DFT results

Li2Cd2PBi in R3m
functional: DFT (PBEsol)
mean atomic volume: 22 A^3/atom

Mg3Cd2HgTe6 in P3m1
functional: DFT (PBEsol)
mean atomic volume: 34 A^3/atom

Ca2PtSe in R-3m
functional: PET-MAD-S 1.6+D3(BJ) (machine-learned potential)
mean atomic volume: 25 A^3/atom

CdIn2GeSb2As2 in Fmm2
functional: B1WC
mean atomic volume: 29 A^3/atom

FrNa2I2Br in Cm
functional: DFT (PBEsol)
mean atomic volume: 37 A^3/atom

Ru2AgCu3 in Amm2, at 3 gigapascals
functional: PET-OMat-S (machine-learned potential)
mean atomic volume: 14 A^3/atom

W2TaMo3 in P2/m
functional: SevenNet-0 (machine-learned potential)
mean atomic volume: 16 A^3/atom

Ni4AuCuSn2 in Amm2
functional: DFT (LDA)
mean atomic volume: 13 A^3/atom

WAu in Cmme
functional: DFT (r2SCAN)
mean atomic volume: 17 A^3/atom

Ta2NbC2Si in I4mm
functional: hybrid DFT (HSE06)
mean atomic volume: 14 A^3/atom

MgCdZn4Se2Te4 in C222
functional: DFT (LDA)
mean atomic volume: 27 A^3/atom

AgSnBi in F-43m
functional: hybrid DFT (HSE06)
mean atomic volume: 27 A^3/atom

SrPd5 in P6/mmm
functional: vdW-DF-cx
mean atomic volume: 18 A^3/atom
experiment: volume = 18.37 Å³/atom (diffraction)

PdAl2F6 in Fm-3m
functional: DFT (PBEsol)
remark: doubtful: two programs disagree under PBEsol
mean atomic volume: 15 A^3/atom

VNi5 in P-1
functional: DFT (PBEsol)
mean atomic volume: 11 A^3/atom

kesterite Ag2ZnGeSe4
functional: PET-OMAD-S+D3(BJ) (machine-learned potential)
mean atomic volume: 23 A^3/atom

YSc2AlN4 in R-3m, at 9 gigapascals
functional: DFT (r2SCAN)
mean atomic volume: 11 A^3/atom

ordered Cd0.25Hg0.75BiAs in P3m1
functional: MACE-MPA-0 (machine-learned potential)
remark: doubtful: it relaxed to a cell whose proportions differ from the given one's by over 8%
mean atomic volume: 30 A^3/atom

SrBiAsO6 in P312, biaxial ε_∥ = +1.2%, (0001) plane
functional: PET-OMAD-S (machine-learned potential)
mean atomic volume: 14 A^3/atom

ordered Ge0.25Si0.75 in P-4m2, at 2 gigapascals
functional: DFT (LDA)
mean atomic volume: 20 A^3/atom

CsNaPdH2 in I4mm, biaxial ε_∥ = +0.75%, (001) plane
functional: MACE-MPA-0 (machine-learned potential)
mean atomic volume: 23 A^3/atom

ordered Sn0.25Ge0.75 in Cm
functional: GFN1-xTB (tight binding)
mean atomic volume: 26 A^3/atom

ordered AgBS0.5Se1.5 in C2
functional: PET-OMat-S (machine-learned potential)
mean atomic volume: 19 A^3/atom

MgZn2Be3As3H3 in R3
functional: DFT (PBEsol)
mean atomic volume: 12 A^3/atom